Calculated properties

| Compound | Space group | System | Theory | Volume [Å³/atom] | expt. |
|---|---|---|---|---|---|
| PX-phase PbTiO₃ | - | ε_biax = +0.75% in the (001) plane | GGA-PBEsol | 14.6 | unstrained PbTiO3 (I4/m): volume 14.65 Å³/atom (293 K, diffraction) |
| TiMoN | Imma | - | PET-OMAD-S (machine-learned potential) | 11.8 | - |
| Hf₂TiVO₈ | Cm | - | GGA-PBEsol | 13.1 | - |
| beta-Ti | - | at 5 GPa | GFN1-xTB (tight binding) | 17.2 | Ti (Im-3m) at ambient pressure: volume 17.68 Å³/atom (298 K, diffraction) |
| Ge₃HfTi₂O₉ | P4/mmm | - | GGA-PBE | 12.5 | - |
| BaCd2P2 | P-3m1 | - | PET-OMat-S (machine-learned potential) | 26.2 | - |
| ScB₂N₃ | Cmc2₁ | - | SevenNet-l3i5 (machine-learned potential) | 7.9 | - |
| CrSe2 | Fd-3m | - | rev-vdW-DF2 | 20.3 | - |
| CuPt-ordered Ga₀.₅Al₀.₅As | - | under uniaxial strain of -1.5% in the [0001] direction | GGA-PBE | 23.6 | - |
| Bi2FeAlO6 | I4/m | - | LDA | 10.4 | - |
| ZrGeSi₂O₈ | C2/m | - | MS2 | 9.4 | - |
| ordered Sn₀.₅Ge₀.₃Si₀.₂ | Cm | ε_biax = -0.5% in the (001) plane | GGA-PBE | 28.9 | - |